At the evGW@r²SCAN level, MgGeO3 (C2/m) shows a theoretical min. direct gap of 6.483 eV. Experiment gives MgGeO3 (Pbca) an optical gap of 5.68 eV (polycrystal, 295 K, diffuse reflectance).
At the r2SCAN level, ordered Cd₀.₅Zn₀.₅Ga₂O₄ (R3m) shows a softest optical mode frequency at q = 0 (negative if unstable) of 99.06 cm⁻¹, an orientation-averaged phonon thermal conductivity at room temperature of 5.553 W m⁻¹ K⁻¹, a phonon thermal conductivity κ_ph in the plane normal to c at room temperature of 5.590 W m⁻¹ K⁻¹ and an average κ_L at room temperature (isotopically pure) of 5.592 W m⁻¹ K⁻¹.
According to r2SCAN, CsRbZnTe (F-43m) has a directional harmonic mean hole mass ⟨1/m_h*⟩⁻¹ of 0.846 m₀.
At the PET-OMat-S (machine-learned potential) level, ordered AlP₀.₂As₀.₄Sb₀.₄ (Imm2) shows a Θ_D (elastic) of 352.2 K.
At the PBEsol level, TiFeCoGa (F-43m) shows a theoretical energy band gap of 0.00 eV.
At the PET-MAD-S 1.6+D3(BJ) (machine-learned potential) level, ZnThBr₆ (C2/m) shows an E_f of -1.74 eV/atom.
According to r²SCAN+D3(BJ), Bi4SSeTe4 (Pm) has a Bi-site bond length averaged over the 6 nearest neighbours of 3.090 angstrom.
According to r2SCAN, Al₃As₂N (Cmc2₁) has a bulk modulus K of 107 GPa.
According to r²SCAN+rVV10+SOC, B-Ta2O5 (C2/c) (at 9 GPa) has a volume of 11.1 Å³ per atom. In the lab, Ta2O5 (Pmmm) at ambient pressure shows a volume of 12.73 Å³/atom (diffraction).
According to PBEsol, Sc3CoIn2 (P4/mmm) (-1.2% biaxial strain in the (110) plane) has a relative change in the (110) interplanar spacing of 0.883 %.
According to r²SCAN+rVV10, TiNbAgAl₅ (P4/mmm) has an E_f of -0.23 eV/atom.
According to HSE06, Mo₃HfCN₃ (P4mm) has a theoretical energy band gap of 0.00 eV.
According to PBEsol, ZrTiPd (P4/mmm) has an electron-phonon resistivity at 300 K of 32.8 micro-ohm cm.
At the r2SCAN level, Pd₄Ni (I4/mmm) shows a softest optical mode frequency at q = 0 (negative if unstable) of 71.24 cm⁻¹.
At the rev-vdW-DF2 level, Ba₂NI (P6₃/mmc) (at p = 0.5 GPa) shows a volume of 32.1 Å³ per atom.
According to M05, Hg₂AsI₂ (P-1) (at p = 4 GPa) has a theoretical energy band gap of 2.39 eV.
According to PBEsol, NaIn₂I₂Cl (C2/c) has an E_f of -0.94 eV/atom.
At the r²SCAN+D3(BJ)-ATM level, CuAg2Al3S6 (C2) (remark: doubtful: it includes the strain energy of another functional's geometry) shows a mixing enthalpy with respect to P-4m2 CuAlS₂ and P-4m2 AgAlS₂ of 16.85 meV/atom.
According to HSE06, Ca₂LaCu (P4mm) has a theoretical energy band gap of 0.00 eV.
According to r²SCAN+D3(BJ), NaSr₂InI₂Br₄ (P1) has a static dielectric constant of 8.8.
According to BEEF-vdW, TiOsTl₂ (F-43m) has an E_f of 0.73 eV/atom.
At the LDA level, Zr₃AgZn₂ (P4/mmm) (remark: doubtful: it relaxed to a cell whose proportions differ from the given one's by over 8%) shows an E_f of -0.20 eV/atom.
According to PBEsol, CaHfN₂ (P4/nmm) (remark: doubtful) has an electron band mass of 0.32 m₀.
At the PBEsol level, GdAg₂Si₂ (I4/mmm) shows a N(E) within ~0.4 eV of E_F of 0.538 states/eV per atom, a highest Γ-point phonon frequency of the simulation cell of 478.9 cm⁻¹ and a maximum spin magnetic moment on a single atom of 6.976 μB.